Computed values

lithium hexafluoroniobate (LiNbF₆) [R-3] by PW91 => volume per atom 15.6 Å³/atom
CuSbF₂Cl₂ [Pmn2₁] by SevenNet-l3i5+D3(BJ) (machine-learned potential) => volume per atom 18.4 Å³/atom
zirconia (ZrO₂) [Pca2₁] by rigid-ion Morse (force field) => volume per atom 11.4 Å³/atom; vs experiment: volume = 11.28 Å³/atom (diffraction)
In2TeSe [Cm], -0.8% uniaxial strain along [100] by PBE+D4 => volume per atom 32.5 Å³/atom
NiSi3P4 [I-42m], +1.5% biaxial strain in the (110) plane by DFT (PBEsol) => volume per atom 17.6 Å³/atom; vs experiment: unstrained NiSi3P4 (I-42m): volume = 17.22 Å³/atom (diffraction)
potassium hexachlorotantalate(IV) (K₂TaCl₆) [Fm-3m] by DFT (PBEsol) => volume per atom 26.0 Å³/atom; vs experiment: volume = 27.72 Å³/atom (293 K, diffraction)
CoPdPt₂Ge₂Si₂ [I4mm] by DFT (PBEsol) => volume per atom 14.1 Å³/atom
HfSiS [P4/nmm], +2% biaxial strain in the (001) plane by DFT (PBE) => volume per atom 17.1 Å³/atom; vs experiment: unstrained HfSiS (P4/nmm): volume = 16.52 Å³/atom (diffraction)
TiNb₃Li₄ [Im-3m] by DFT (PBEsol) => volume per atom 14.8 Å³/atom
LiAuSn2 [P-3m1], -1.5% uniaxial strain along [0001] by TPSS => volume per atom 22.4 Å³/atom
HfTiO4 [Pmn21] by SevenNet-l3i5 (machine-learned potential) => volume per atom 11.7 Å³/atom
Ni4SiGe3 [Pm], +3% biaxial strain in the (001) plane by DFT (PBE) => volume per atom 13.7 Å³/atom
HfZr₂GeSe₈ [Pmm2] by DFT (PBE) => volume per atom 29.6 Å³/atom
antifluorite lithium oxide, +2.4% biaxial strain in the (110) plane by DFT (PBEsol) => volume per atom 8.3 Å³/atom; vs experiment: unstrained Li2O (Fm-3m): volume = 8.23 Å³/atom (diffraction)
CoAg₄ [P-1] by EAM (force field) => volume per atom 15.9 Å³/atom
ThCr2Si2-type BaRu2As2 [I4/mmm], -2.25% biaxial strain in the (001) plane by DFT (PBE) => volume per atom 21.4 Å³/atom